Q: What does DFT (r2SCAN) give for the ordered Hf$_{0.5}$Zr$_{0.5}$PtGe(001) surface (P$\bar{4}$m2) (remark: may be polar)?
A: The γ$_{surf}$ is 2.0 J/m^2.

Task: estimate the r2SCAN+rVV10 result for CsInSb$_{4}$ (Pnma) (temperature: 300).
Answer: lattice thermal conductivity along [001] at 300 K obtained by solving the BTE with r2SCAN force constants 0.57 W/m-K

Task: estimate the r2SCAN+rVV10 result for Hg3MoO4 (P2/c).
Answer: E$_{f}$ -1.2 eV per atom

Task: estimate the Boltzmann equation in PET-MAD, on a structure that the potential relaxed and DFT didn't result for MgW$_{6}$O$_{12}$ (R3) (temperature: 300, grain: 50).
Answer: orientationally averaged κ$_{ph}$ at T = 300 K from the BTE with MLIP force constants 9.94 W/m-K, lattice contribution to the thermal conductivity at 300 K, maximum over all directions (Boltzmann transport, machine-learnt potential) 15.10 W/m-K, lattice contribution to the thermal conductivity at 300 K, minimized over direction (Boltzmann equation, ML interatomic potential) 7.37 W/m-K, lattice thermal conductivity anisotropy ratio κ$_{max}$/κ$_{min}$ at 300 K (BTE, machine-learned potential) 2.05, mean phonon thermal conductivity κ$_{ph}$ at 300 K for isotopically pure material (Boltzmann transport, machine-learned force field) 9.98 W/m-K and average phonon broadening relative to mode frequency at 300 K from the BTE with a machine-learning force field 1.40 %

Q: What does Meep, on r2SCAN give for HfTaIr6B8 (P-6)?
A: The dense L/S contrast of the mask is 97.2 % and the best focus (BF) difference between two pitches on the photomask is 5.7 nm.

Task: estimate the DFT (r2SCAN) result for AlVO$_{4}$ (Cmm2).
Answer: E$_{f}$ -2.8 eV per atom

Task: estimate the r2SCAN+D4 result for Al$_{2}$C (R$\bar{3}$m).
Answer: E$_{f}$ 0.0 eV per atom

Q: What does DFT (r2SCAN) give for c-Hf$_{3}$N$_{4}$?
A: The calculated minimum direct energy gap is 1.35 eV.
When Hf3N4 (I-43d) is measured, the band gap is 1.8 eV (at an unstated temperature, by x-ray absorption and emission).